First-principles data

| formula | symmetry | case | theory | remark | mean atomic volume [Å^3/atom] | measured |
|---|---|---|---|---|---|---|
| ordered Sn1.5Si1.5P4 | P-6 | - | DFT-PBEsol | - | 24.6 | - |
| orthorhombic lithium copper vanadate | - | (010) plane strained biaxially by -1.5% | DFT (LDA) | doubtful: the cell isn't fully relaxed | 9.3 | unstrained LiCuVO4 (Imma): volume 10.29 Å³/atom (diffraction) |
| Ba2TiSnO6 | P4/mmm | pressurized to 16 GPa | DFT-PBEsol | - | 12.2 | - |
| Ga3AlP2As2 | Cm | uniaxial [001] strain of +0.75% | GFN1-xTB (tight binding) | - | 22.8 | - |
| LiSbO2 | P4mm | uniaxial [110] strain of +1.6% | vdW-DF-cx | doubtful: it relaxed to a cell whose proportions differ from the given one's by over 8% | 14.1 | - |
| SnSi3C2Ge2 | Pmm2 | -0.75% uniaxial strain along [010] | DFT-PBE | - | 17.1 | - |
| CuAu-ordered In0.5Ga0.5Sb | - | (110) plane strained biaxially by -3% | DFT-PBE | - | 32.1 | - |
| RuNiAl2 | P4/mmm | - | DFT-PBE | - | 12.9 | - |